DFT results

formula; symmetry; system; lab value; method; remark; result
Cd2InSbO6; R3; +1.5% [0001] uniaxial strain; -; r2SCAN; -; mean electron mass 0.19 electron masses
PbSi4C3Ge2; Imm2; -; -; r2SCAN+rVV10; -; density of states within about 0.2 eV of the Fermi level 0.134 states/eV per atom
Mo3B4 (molybdenum boride); Immm; -; -; MACE-MPA-0 (machine-learned potential); -; energy of formation -0.4 eV per atom
MgLa2Co2 intermetallic; Cmmm; uniaxial strain ∥ [001]: +2.4%, transverse dimensions constant; -; SevenNet-l3i5 (machine-learned potential); -; "energy relative to the unstrained cell 2.810 meV/atom; uniaxial stress, positive in tension 1.581 GPa"
Ti2Co3Rh3 intermetallic; R-3m; -; -; PET-OMat-S (machine-learned potential); without LO-TO splitting; top optical phonon 291 cm⁻¹
AuSi4As2; C2/m; -; -; r2SCAN+SOC; -; density of states within about 0.2 eV of the Fermi level 0.270 states/eV per atom
HfZrCo2Cu2Zn2; P-4m2; -; -; SevenNet-l3i5 (machine-learned potential); without LO-TO splitting; top optical phonon 201 cm⁻¹
3R-gallium monoselenide; -; at p = 4.5 GPa; GaSe (R3m) at ambient pressure: band gap = 2.0 eV; HSE06+D3; -; calculated band gap 1.5 eV
Pb4SSe2Te; Imma; Imma order with 46% unlike pairs; -; GFN1-xTB (tight binding); -; volume 26 Å³ per atom
BaCu2TiS4 (barium copper titanium sulfide); I222; at p = 3 GPa; -; PET-OMAD-S (machine-learned potential); -; volume 20 Å³ per atom
Be4FeSi (beryllium iron silicide); F-43m; -; -; LAK; -; hole mass (harmonic mean over directions) 1.593 m_e
Mo2Cu3 intermetallic; P4/nmm; -; -; MS-PBEl; -; calculated band gap 0.0 eV
IrCo2PdGa4 intermetallic; C2/m; chemically ordered, R-3m; -; r2SCAN; -; "lattice constant a 7.305 Å; lattice constant b 4.215 Å; lattice constant c 7.274 Å; density 10.94 g/cm³; mean distance to the nearest neighbour 2.562 Å"
RuPtAl2 intermetallic; P4/mmm; -; -; vdW-DF2; -; "lowest optical phonon at the zone centre (negative if imaginary) 97.87 cm⁻¹; reflectance at 589 nm 51.03 %; refractive index at 589 nm 3.252; extinction coefficient at 589 nm 2.913; refractive index at 193 nm 2.211; extinction coefficient at 193 nm 2.092"
Sc5AsTe4; Immm; -; -; MACE-MPA-0 (machine-learned potential); -; bulk modulus 63 GPa
Co3SiGe2; P-3m1; -; -; PBEsol+DMFT; -; "largest lasting moment of a d shell in the paramagnet 0.309 μB; largest instantaneous moment of a d shell 1.350 μB; mass enhancement of the quasiparticles 1.494"